Simulation summary

Q: What does r²SCAN give for IrRu (P4/mmm) (remark: doubtful: it includes the strain energy of another functional's geometry)?
A: The formation energy is -0.03 eV per atom.

Task: estimate the DFT-LDA result for rocksalt BaSe (Fm-3m).
Answer: shear modulus (Hill average) 24.28 GPa, Young's modulus (Hill average) 61.61 GPa, elastic constant C11 104.8 GPa, elastic constant C12 14.17 GPa and elastic constant C44 15.57 GPa

Task: estimate the r²SCAN result for AlV2C MAX phase.
Answer: resistivity from phonons at 300 K (in the basal plane) 14.32 μΩ cm, resistivity from phonons at 300 K (along c) 64.27 μΩ cm, electron-phonon coupling constant λ 0.356 and electrons' mean free path at 300 K 6.786 nm
Experimentally, it has a resistivity of 80 μΩ cm (polycrystal, 295 K, four-probe) and a resistivity of 25 μΩ cm (211 MAX phase, 300 K).

Task: estimate the GGA-PBEsol result for δ′-NbN (P63/mmc) (under biaxial strain of +2% in the (0001) plane, other dimensions fixed).
Answer: resistivity times mean free path, ρλ (in the basal plane) 22.95 10⁻¹⁶ Ω m², resistivity times mean free path, ρλ (along c) 15.15 10⁻¹⁶ Ω m², energy relative to the unstrained cell 20.89 meV/atom and mean in-plane stress, positive in tension 15.29 GPa

Task: estimate the SCAN result for NiTa3 (Pm-3m).
Answer: volume 15.9 Å³ per atom

Q: What does r²SCAN give for rocksalt ScS?
A: The electron-phonon coupling constant λ is 0.916 and the electrons' mean free path at 300 K is 2.604 nm.
When ScS (Fm-3m) is measured, the electron–phonon coupling constant is 0.61 (rocksalt, ceramic, by McMillan's formula, specific heat with McMillan formula).

Task: estimate the PBE0@PBE result for cristobalite-type BPO4 (I-4).
Answer: calculated band gap 10.20 eV

Task: estimate the PW91 result for LuIn3 (Pm-3m) (remark: doubtful).
Answer: mean Fermi velocity 7.699 10⁵ m/s

Q: What does r²SCAN give for face-centered cubic Pd?
A: The electron-phonon coupling constant λ is 0.394 and the electrons' mean free path at 300 K is 7.825 nm.

Q: What does GGA-PBEsol give for Ru5Mo (P-6m2)?
A: The density of states within about 0.2 eV of the Fermi level is 0.920 states/eV per atom, the Drude plasma energy (mean over directions) is 7.236 eV, the Drude plasma energy (in the basal plane) is 7.497 eV, the Drude plasma energy (along c) is 6.685 eV, the resistivity times mean free path, ρλ (mean over directions) is 5.503 10⁻¹⁶ Ω m² and the resistivity times mean free path, ρλ (in the basal plane) is 5.401 10⁻¹⁶ Ω m².

Task: estimate the EAM (force field) result for L10 AlTi (under an applied pressure of 5 GPa).
Answer: volume 16.5 Å³ per atom

Q: What does RPBE give for cuprite Cu2O ((001) biaxial strain, ε = -0.5%)?
A: The hole mass (harmonic mean over directions) is 0.362 m_e.
Measurements on unstrained Cu2O (cuprite, Pn-3m) find a hole mass of 0.58 m_e.

Q: What does GGA-PBE give for TaZrHf2N4 (I-4m2)?
A: The calculated band gap is 0.00 eV.

Task: estimate the PET-OMAD-S (machine-learned potential) result for TaP (I41md).
Answer: shear modulus (Hill average) 109.4 GPa, Young's modulus (Hill average) 278.0 GPa, elastic constant C11 339.6 GPa, elastic constant C12 168.5 GPa, elastic constant C13 137.9 GPa and elastic constant C33 271.4 GPa

Task: estimate the GGA-PBEsol result for IrNb3 (Pm-3n).
Answer: density 11.71 g/cm³, mean distance to the nearest neighbour 2.631 Å, lattice constant a 5.111 Å and mean distance from the Ir site to its 12 nearest neighbours 2.857 Å
In the lab, it shows a density of 11.52 g/cm³ and a = 5.135 Å (A15).

Task: estimate the mBJ result for ZnGeN2 (R-3m) (under biaxial strain of +2.4% in the (0001) plane, other dimensions fixed).
Answer: calculated band gap 1.94 eV
As measured, unstrained ZnGeN2 (Pna21) has a band gap of 3.42 eV (powder).